Calculated properties

r2SCAN+rVV10 run on rock-salt HoTe (Fm-3m) finished: volume = 28.1 A^3/atom; vs observed: volume = 27.98 Å³/atom (diffraction)
r²SCAN run on Ba2SrWO6 (P21/c) finished: volume = 15.8 A^3/atom
r2SCAN+rVV10 run on CaGeI6Rb2 (Fm-3m) finished: volume = 43.0 A^3/atom
r²SCAN run on Au2HfMg (Fm-3m) finished: volume = 18.4 A^3/atom
r²SCAN run on FeCoSi (P-62m) finished: volume = 11.4 A^3/atom
r2SCAN+rVV10 run on BaCaCl8Sn2 (P-1) finished: volume = 30.6 A^3/atom
r²SCAN run on PdPuRuU (F-43m) finished: volume = 17.4 A^3/atom
r²SCAN run on InPdSr4 (C2/c) finished: volume = 38.5 A^3/atom
r²SCAN run on Ba3K4O8Pa (C2/m) finished: volume = 19.8 A^3/atom
r²SCAN run on HfZr2Pd (P4/mmm) finished: volume = 20.4 A^3/atom
r2SCAN+rVV10 run on CsCo2Se3 (Cmcm) finished: volume = 26.4 A^3/atom
r²SCAN run on LaPdPt4 (P-6m2) finished: volume = 18.6 A^3/atom